Li4Cl3Br (space group Cmmm), -3% uniaxial strain along [100] by vdW-DF2 => lowest Γ-point phonon frequency excluding acoustic modes (imaginary reported as negative) 89.18 cm^-1
tantalum niobium selenide TaNbSe5 (space group #1) by PBEsol => formation energy -0.48 eV/atom
ordered Sc0.5In0.5N (space group #166) by PBE => a-axis length 3.269 angstrom, cell parameter along the c axis 31.76 angstrom, density 6.367 g/cc, average nearest-neighbor distance 2.291 angstrom
barium scandium niobium oxide BaSc2NbO6 (space group #155) by PBE => DOS within ~0.2 eV of EF 0.503 states/eV per atom
HInO2 (space group #205), initial space group Pa-3 by LDA => volume 9.2 Å^3/atom [measured: HInO2 (Pmn21): volume 9.80 Å³/atom (diffraction)]
yttrium indium nitride Y3In5N8 (space group #35) by LDA => volume 12.9 Å^3/atom
zirconium ruthenium cobalt germanide ZrRuCo5Ge6 (space group #35) by PBEsol => a-axis length 4.975 angstrom, cell length b 8.903 angstrom, cell parameter along the c axis 7.715 angstrom, density 8.967 g/cc, average nearest-neighbor distance 2.426 angstrom
lead zirconium oxide PbZrO3 (space group #221), P = 5 GPa by r2SCAN => Hill-averaged shear modulus GH 91.01 GPa, E_VRH 235.8 GPa, C11 365.4 GPa, C12 105.3 GPa, C44 71.43 GPa [measured: PbZrO3 (cubic perovskite, Pm-3m) at ambient pressure: C11 180.3 GPa (single crystal, paraelectric phase, softened close to the antiferroelectric transition temperature, Brillouin light scattering), C44 71.3 GPa (single crystal, paraelectric phase, about 151 K above the antiferroelectric transition, Brillouin light scattering)]
Ca4SbNbS8 (space group #12) by r2SCAN+SOC (remark: doubtful: it includes the strain energy of another functional's geometry) => formation energy -1.49 eV/atom
Cs2AgAsI6 (space group #225), P = 2 GPa by WC (remark: doubtful: the gap is so narrow that the bands may be crossed or inverted) => theoretical Eg (direct) 0.965 eV
NbN (space group Fm-3m) by r2SCAN => average electron speed at the Fermi level 9.271 10⁵ m/s
low cristobalite (SiO2), -1% uniaxial strain parallel to [001] by PBE => mean transverse normal strain -0.067 %
niobium carbide Nb2C (space group #164) by PBEsol => B0 235 GPa
potassium cobalt fluoride KCoF3 (space group #123), P = 3 GPa by r2SCAN => density 4.050 g/cc, average nearest-neighbor distance 2.158 angstrom, min. K–1NN distance 2.813 angstrom, maximum distance from K to its first-shell neighbors 2.827 angstrom, (V − V0)/V0 -3.121 % [measured: KCoF3 (cubic perovskite, Pm-3m) at ambient pressure: density 3.821 g/cm³ (298 K, X-ray density)]
WO3 (space group Pm-3m), -3% uniaxial strain along [110] by PBE => lowest Γ-point phonon frequency excluding acoustic modes (imaginary reported as negative) -316.0 cm^-1
GaAl5N3P3 (space group #156) by MACE-MPA-0 (machine-learned potential) (remark: without LO-TO splitting) => ω_max(Γ) 714 cm^-1
tantalum tungsten molybdenum selenide TaW2MoSe8 (space group #25) by PBE+D3(BJ) => volume 20.1 Å^3/atom
ordered Si0.5Ge0.5 (space group #53), shear strain of +4.5% between the [100] and [010] directions by PBE => average nearest-neighbor distance 2.404 angstrom, min. Ge–1NN distance 2.433 angstrom, maximum distance from Ge to its first-shell neighbors 2.484 angstrom
InGaNAs (space group #160) by PBE => formation energy -0.07 eV/atom
molybdenum cobalt platinum silicide Mo3CoPt2Si3 (space group #156) by PBE => formation energy -0.17 eV/atom
MoN (space group P63/mmc), -1.5% uniaxial strain along [0001] by PET-OMAD-S (machine-learned potential) => volume 9.8 Å^3/atom [measured: unstrained MoN (P63mc): volume 10.01 Å³/atom (diffraction)]
Zr3Ge3N8 (space group #5), +1% biaxial strain in (100), no Poisson relaxation by PBEsol => direction-averaged hole mass mh (harmonic mean) 0.926 m_0, energy relative to the unstrained structure 2.195 meV per atom, average in-plane normal stress (+ tensile, − compressive) 3.009 GPa
CoNiGeSi (space group #25), -3% (100) biaxial strain by PBEsol => theoretical band gap 0.00 eV
Ru2CuAl6 (space group C2/m), at 10 GPa by r2SCAN => DOS within ~0.2 eV of EF 0.191 states/eV per atom
CsRbGe2Cl6 (space group #6), +0.8% uniaxial strain parallel to [100] by HSE06 => theoretical Eg (direct) 4.687 eV
beta′-NbRu by PBE => DOS within ~0.2 eV of EF 1.199 states/eV per atom, average electron speed at the Fermi level 4.501 10⁵ m/s
sodium indium sulfide Na2In2S3 (space group #12), -0.8% (010) biaxial strain by PBE => a-axis length 6.885 angstrom, cell length b 12.06 angstrom, cell parameter along the c axis 8.789 angstrom, density 3.500 g/cc, average nearest-neighbor distance 2.670 angstrom, min. In–1NN distance 2.530 angstrom
Ag2PdAl (space group F-43m) by vdW-DF => DOS within ~0.2 eV of EF 0.340 states/eV per atom, average electron speed at the Fermi level 11.15 10⁵ m/s
yttrium scandium gallium nitride YScGaN3 (space group #6), in the YScAlN3 lattice by r2SCAN => average nearest-neighbor distance 2.164 angstrom, mean distance between the Ga site and its first-shell neighbors 2.170 angstrom
CdNiCr3O8 (space group R-3m) by r2SCAN => maximum site-projected spin moment 2.370 μB
gallium aluminum arsenide Ga2AlAs3 (space group #119), +2% uniaxial strain parallel to [110] by GFN1-xTB (tight binding) => energy relative to the unstrained structure 1.629 meV per atom, uniaxial stress (+ tensile, − compressive) 1.140 GPa
osbornite (TiN), +1.5% uniaxial strain parallel to [110] by r2SCAN => theoretical band gap 0.00 eV [measured: unstrained TiN (rock-salt (B1), Fm-3m): band gap 0 eV (a metal, no gap)]